DFT results

| Compound | Space group | Case | Method | Remark | Volume [Å³ per atom] | experiment |
|---|---|---|---|---|---|---|
| tetragonal perovskite SrSnO<sub>3</sub> | - | pressurized to 6 GPa | DFT (LDA) | - | 13 | SrSnO3 (Pnma) at ambient pressure: volume = 13.13 Å³/atom (diffraction) |
| HgCN2 | P21/c | -0.5% biaxial strain in the (001) plane | rev-vdW-DF2 | - | 15 | unstrained HgCN2 (P21/c): volume = 15.25 Å³/atom (diffraction) |
| Ti<sub>2</sub>Ag | I4/mmm | ε_[001] = -2.25%, uniaxial | DFT-HSE06 | - | 17 | - |
| Mg<sub>2</sub>Pt<sub>2</sub>Si<sub>3</sub> | C2/m | - | PET-OMat-S (machine-learned potential) | - | 16 | - |
| Ba<sub>2</sub>CoOsO<sub>6</sub> | I4/mmm | - | DFT-r2SCAN | not the ground state; doubtful | 13 | - |
| Nb | Pm-3n | - | DFT-HSE06 | - | 18 | Nb (Im-3m): volume = 18.07 Å³/atom (diffraction) |
| Au<sub>5</sub>CoCu<sub>4</sub>Bi<sub>2</sub> | Cm | - | DFT-PBEsol | not the ground state | 17 | - |
| Zn<sub>2</sub>SnGeP<sub>4</sub> | P1 | - | SevenNet-l3i5+D3(BJ) (machine-learned potential) | - | 21 | - |